| formula | symmetry | system | functional | remark | computed band gap [eV] | measured |
|---|---|---|---|---|---|---|
| PtSnV2Se8 | C2/m | - | rVV10 | - | 0.00 | - |
| trigonal In1 Si1 Te3 | P-31m | 2D form, 1-layer slab | GW (G0W0@r2SCAN) | - | 1.95 | - |
| hexagonal Ga1 Rh1 Zn2(0001) surface | P6_3/mmc | 4.0 Å thin film | HSE06 | - | 0.00 | - |
| orthorhombic Al1 Ga2 N3 | Cmc2_1 | - | LDA | - | 2.81 | Al1 Ga2 N3 (alloy, P63mc): band gap 4.09 eV (film, photoluminescence peak) |
| tetragonal Ga1 Ni1 Sc2(110) surface | P4/mmm | 9.1 Å thin film | HSE06 | - | 0.00 | - |
| Ta2W3S10 | Cm | - | HSE06+D3(BJ) | - | 0.00 | - |
| Ti2WMoC4 | R3m | - | PBEsol | - | 0.00 | - |
| monoclinic Al2 Ga3 In1 N4 P2 | C2 | - | PBEsol | doubtful: it relaxed to a cell whose proportions differ from the given one's by over 8% | 0.00 | - |
| Mg5Ga2 | C2/c | (001) surface, 11.3 Å film | HSE12s | - | 0.00 | - |
| tetragonal O4 Sm1 V1 | I4_1/a | - | r2SCAN | - | 0.00 | - |
| Au3 Hf2 | - | (110) slab, around 7 angstroms thick, outermost gold swapped out for mercury | PBEsol | - | 0.00 | - |
| tetragonal Fe1 Ir2 Rh1(100) surface | I4/mmm | 5.7 Å thin film | TM | - | 0.00 | - |
| monoclinic As1 F1 Mg1 O4 Pb1 | C2/c | - | r2SCAN | - | 3.90 | - |
| trigonal Ag2 S2 Sr1(0001) surface | P-3m1 | 20.7 Å thin film | PBEsol | - | 0.59 | - |
| tetragonal Ag1 Au1 Hf1 | P4/mmm | - | r2SCAN+SOC | - | 0.00 | - |
| Ca1 Cl2 | - | (101) slab, around 14 angstroms thick, outermost chlorine swapped out for bromine | HISS | - | 6.22 | - |
| Ca1 Sn2 Te3 | - | (001) slab, slab thickness ca. 13 Å, Miller indices {110} referred to the underlying cubic lattice | HISS | - | 0.54 | - |
| RhTeS2 | R-3m | (11-20) surface, 7.1 Å film | HSE06 | - | 0.00 | - |
| scheelite ScVO4(001) surface | - | 13.2 Å thin film | LDA | - | 2.45 | bulk ScVO4 (I41/amd): optical gap 3.49 eV (77 K, lowest band of the luminescence excitation spectrum) |
| trigonal Br6 Mn1 Rb1 V1(11-20) surface | P312 | 13.3 Å thin film | HSE06 | - | 2.27 | - |
| Bi3AsSe3 | P21/m | - | HSE12s | - | 0.83 | - |
| trigonal Ni3 O8 Pt1 | P-3m1 | - | HSE06 | - | 2.08 | - |
| rhombohedral Cu2 Ga1 Rh1 Sc4(10-10) surface | R-3m | 5.3 Å thin film | SG4 | - | 0.00 | - |
| orthorhombic Ca1 Mn2 N1 P1 | Cmcm | - | r2SCAN | - | 0.00 | - |
| tetragonal Ir4 Ni5(110) surface | I4/mmm | 16.5 Å thin film | HSE06 | - | 0.00 | - |
| rhombohedral C1 Ga1 Ti2(11-20) surface | R-3m | 4.6 Å thin film | HSE06 | - | 0.00 | - |
| SnGe2 | I41/amd | (001) surface, 18.0 Å film, hydrogen-capped | HSE06 | - | 0.50 | - |
| Rb2PdH4 | P42/mnm | (100) surface, 14.5 Å film | WC | - | 2.94 | - |
| tetragonal Ge1 Hg1 Rb2 Se4(001) surface | I-42m | 6.9 Å thin film | HSE06 | - | 1.20 | - |
| WRuNi2 | I4/mmm | (100) surface, 3.6 Å film | PBEsol | - | 0.00 | - |
| orthorhombic Bi1 Sc5 Se4(010) surface | Immm | 8.3 Å thin film | r2SCAN | - | 0.00 | - |
| rhombohedral Ba1 Ga2 Ni1(10-10) surface | R-3m | 3.6 Å thin film | r2SCAN | - | 0.00 | - |